Computed values

Experiment gives N2 (Pa-3) an optical gap of 8.5 eV (film, 6 K, VUV absorption). Calculations on gamma-nitrogen (N) (external pressure of 1 GPa) with MVS yield a calculated electronic band gap of 7.2 eV.

With DFT (r2SCAN), we obtain for monoclinic Ge₄SeTe₃ (space group Pm) (-1.6% [100] uniaxial strain) (remark: doubtful: the cells may differ in a second way, such as a distortion that only some of them made, so their differences needn't come from the stated change) a m_e* of 0.15 m_0.